First-principles data

tetragonal indium gallium nitride (InGaN₂) (P4̄m2) (+1.8% shear strain between [110] and [001]) was studied in PET-OMat-S (machine-learned potential) (remark: without LO-TO splitting), where its highest zone-center phonon equals 590 cm⁻¹.
rhombohedral SnPb₄SeTe₄ (R3m) was studied in LDA, where its calculated smallest direct gap equals 0.310 eV.
Within PET-OMAD-S (machine-learned potential), hexagonal yttrium indium phosphide (Y₂InP₃) (P6̄m2) is found to have a volume of 22.0 Å³ per atom.
Within MS2, fluorite-type AuGa₂ is found to have a volume of 18.7 Å³ per atom. Experimentally, it has a volume of 18.57 Å³/atom (diffraction).
Within SCAN, rhombohedral BaTiO₃ (R3m) (+1.6% biaxial strain in the (10-10) plane, other dimensions held) is found to have an electron effective mass of 2.30 electron masses. In experiments on unstrained BaTiO3 (P4mm), the electron mass is 6.5 m_e.
tetragonal yttrium niobium oxide (YNbO₄) (P4̄m2) was studied in revPBE (remark: doubtful), where its electron effective mass equals 0.63 electron masses.
Within r2SCAN, monoclinic scandium lutetium aluminum oxide (ScLuAl₂O₆) (P2₁/c) (at 6 GPa) is found to have a lattice constant a of 8.045 Å, a lattice constant b of 5.154 Å, a lattice constant c of 5.169 Å, a density of 5.744 g/cm³, a mean distance to the nearest neighbour of 1.836 Å and a shortest distance from Al to its first shell of neighbours of 1.723 Å.
tetragonal AgLi₃H₈N₄ (I4̄) (+3% biaxial strain in the (001) plane) was studied in revPBE, where its calculated smallest direct gap equals 2.271 eV.